First-principles data

We ran HSEsol on the zirconium molybdenum palladium silicide Zr₃MoPd₂Si₃ (space group Amm2, orthorhombic) and found that its calculated band gap is 0.00 eV.

We ran LDA on HfTiAg2 (space group P4mm) and found that its calculated band gap is 0.00 eV.

When MgGeP2 (space group I-42d) is calculated with LDA, the calculated band gap is 1.32 eV. In the lab, MgGeP2 (sphalerite, F-43m) shows a band gap of 2.0 eV.

When quartz-type germanium dioxide is calculated with HSE12s, the calculated band gap is 5.91 eV. Experimentally, it has a band gap of 6.6 eV (hexagonal, quartz type).

When wurtzite MgSe (space group P63mc) is calculated with LDA, the calculated band gap is 2.56 eV. In the lab, MgSe (zinc blende, F-43m) shows a band gap of 4.05 eV (300 K).

We ran HSE06 on PbMgCd2Zn2Se6 (space group Cm) and found that its calculated band gap is 2.14 eV.

We ran r2SCAN on SiC (space group Pnnm) (at 6 GPa) and found that its calculated band gap is 0.50 eV. Measurements on SiC (4H, P63mc) at ambient pressure find a band gap of 3.26 eV (300 K).

We ran AM05 on the lithium silver selenide LiAgSe (space group Cmme, orthorhombic) and found that its calculated band gap is 1.70 eV.

When wurtzite gallium phosphide (space group P6₃mc, hexagonal) (uniaxial strain ∥ [11-20]: +1.6%, transverse dimensions constant) is calculated with DD-RSH-CAM, the calculated band gap is 2.03 eV. Measurements on GaP (P63mc) find a band gap of 2.19 eV (nanostructure, film, 10 K, photoluminescence excitation).

When CaAl2B2O7 (space group R32) (at 4 GPa) is calculated with HSEsol, the calculated band gap is 6.55 eV.

We ran rMGGAC on ordered Mg₀.₅Zn₀.₅O (space group Cmmm, orthorhombic) (under biaxial strain of -0.5% in the (001) plane) and found that its calculated band gap is 2.68 eV. In the lab, Mg0.5Zn0.5O (alloy) shows a band gap of 4.5 eV (film, metastable solid solution).

We ran WC on the magnesium lanthanum copper germanide MgLaCu₂Ge₂ (space group P-3m1, trigonal) (in the MgLaPd₂Ge₂ lattice) and found that its calculated band gap is 0.00 eV.

We ran r2SCAN+D3(BJ)-ATM on Ga₃SbAs₂ (space group I-4m2, tetragonal) and found that its calculated band gap is 0.53 eV.

We ran CAM-B3LYP on antiperovskite Ba₃SnO (space group Pm-3m, cubic) and found that its calculated band gap is 1.94 eV.

We ran WC on the francium cesium bromide FrCs₃Br₄ (space group Cmmm, orthorhombic) (under biaxial strain of -2.25% in the (010) plane) and found that its calculated band gap is 4.22 eV.

We ran HSE06 on Li3PTe4 (space group P-43m) and found that its calculated band gap is 1.83 eV.